{"formula": "Sb2Se3 (antimony(III) selenide)", "case": "I_Se (site 1 of 3) in a sheet, x_I = 8.33%", "xc": "DFT (LDA)", "remark": "doubtful", "workfunction [eV]": 4.57}
{"formula": "LiBaBi(11-20) slab", "sg": "P-6m2, No. 187", "case": "9.7 Å thick", "xc": "DFT-PBEsol", "ionization potential (IP) [eV]": 2.80}
{"formula": "CoNiGeSi(100) slab", "sg": "P2_1, No. 4", "case": "13.5 Å thick", "xc": "PW91", "mean density of states in a window of roughly ±0.2 eV centred on E_F [states/eV per atom]": 0.526}
{"formula": "MgCdSe2", "sg": "I-42d", "case": "neutral Mg vacancy, 32-atom cell, from the pure elements", "xc": "DFT-PBEsol", "defect formation enthalpy ΔH_f [eV]": 4.91}
{"formula": "WSiC2", "sg": "P3m1", "xc": "DFT-PBEsol", "a-axis length [Å]": 3.093, "cell length c [Å]": 11.08}
{"formula": "Ta2N (tantalum heminitride)", "sg": "P-3m1, No. 164", "case": "(10-10) surface plane, 8.1 Å thick", "xc": "DFT-PBE", "mean nearest-neighbor separation [Å]": 2.120, "vertical distance between the film's topmost and bottommost nuclei [Å]": 6.675, "closest atom–atom distance [Å]": 2.063}
{"formula": "rutile germanium oxide(100) slab", "sg": "P4_2/mnm, No. 136", "case": "6.6 Å thick", "xc": "DFT (LDA)", "EA [eV]": 6.36}
{"formula": "cubic diamond (carbon)", "case": "(111) surface plane, H-passivated thin film, t = 10.3 Å", "xc": "PW91", "ionization potential (IP) [eV]": 3.68}
{"formula": "3C-gallium monophosphide", "case": "Mg_Ga, x_Mg = 25%", "observed": "undoped GaP (zinc blende, F-43m): band gap = 2.26 eV (indirect)", "xc": "DFT-HSE06", "calculated largest eigenvalue gap in the neighborhood of the Fermi level [eV]": 1.901, "calculated energy separation between the highest filled and lowest empty states [eV]": 0.000}
{"formula": "beta-gallium monosulfide", "sg": "P6_3/mmc, No. 194", "case": "atomically thin sheet, 4L", "observed": "GaS (P63/mmc): ionisation energy = 6.5 eV", "xc": "r2SCAN+D3(BJ)", "ionization potential (IP) [eV]": 5.95}
{"formula": "Ni3Sn2Bi2", "sg": "C2/m", "case": "(110) surface, 11.6 Å film", "xc": "DFT-PBEsol", "mean nearest-neighbor separation [Å]": 2.559, "vertical distance between the film's topmost and bottommost nuclei [Å]": 10.66, "closest atom–atom distance [Å]": 2.509}
{"formula": "zinc-blende cadmium(II) selenide(110) slab", "sg": "F-43m, No. 216", "case": "8.8 Å thick", "xc": "DFT-PBE", "surface energy σ [J/m2]": 0.26}
{"formula": "BaSrAl7Ga", "sg": "Cm, No. 8", "xc": "MACE-MPA-0 (machine-learned potential)", "bulk elastic modulus [GPa]": 54}
{"formula": "Ga3P2As", "sg": "P3m1, No. 156", "xc": "DFT-PBEsol", "calculated band gap [eV]": 0.94}
{"formula": "MoP (molybdenum monophosphide)", "sg": "P6_3/mmc, No. 194", "case": "(10-10) surface plane, 14.0 Å thick", "observed": "bulk MoP (P-6m2): band gap = 0 eV (a metal, no gap)", "xc": "DFT-PBE", "calculated band gap [eV]": 0.00}
{"formula": "SnGeSi4", "sg": "Imm2, No. 44", "xc": "HSE06@PBE", "calculated largest eigenvalue gap in the neighborhood of the Fermi level [eV]": 0.977, "calculated energy separation between the highest filled and lowest empty states [eV]": 0.977}